GGA-PBEsol predicts that La2PbSnS6 [#14] (uniaxial [100] strain of -1.2%) has a volume per atom of 24.4 A^3/atom.
r²SCAN gives GaAlO3 [#148] a volume per atom of 9.1 A^3/atom.
r²SCAN gives titanium nitride (TiN) (uniaxial [110] strain of -0.5%) a volume per atom of 9.5 A^3/atom. When unstrained TiN (Fm-3m) is measured, the volume is 9.51 Å³/atom (diffraction).
revPBE gives WTiO4 [#65] a volume per atom of 11.2 A^3/atom.
PBE+D3+SOC predicts that anti-CdI2-type silver subfluoride has a volume per atom of 14.8 A^3/atom. Measurements on Ag2F (P-3m1) find a volume of 14.56 Å³/atom (diffraction).
GGA-PBE gives HfWSi2 [#47] (at 3 GPa) a volume per atom of 15.6 A^3/atom.
rev-vdW-DF2 predicts that PbSn5O6 [#99] ((001) plane strained biaxially by -1.5%) has a volume per atom of 18.1 A^3/atom.
GGA-PBEsol predicts that Mg3CdO4 [#221] has a volume per atom of 10.6 A^3/atom.
rev-vdW-DF2 predicts that MoVTe4 [#187] has a volume per atom of 25.2 A^3/atom.
PBE+D3(BJ) gives BiSbSeTe2 [C2/m] (-1.5% biaxial strain in the (100) plane) a volume per atom of 30.2 A^3/atom.
GGA-PBEsol gives Zr4CN2 [#139] (uniaxial [110] strain of +2%) a volume per atom of 14.0 A^3/atom.
GGA-PBE predicts that Ba2ZrTiO6 [#38] ((001) plane strained biaxially by +2%) has a volume per atom of 15.0 A^3/atom.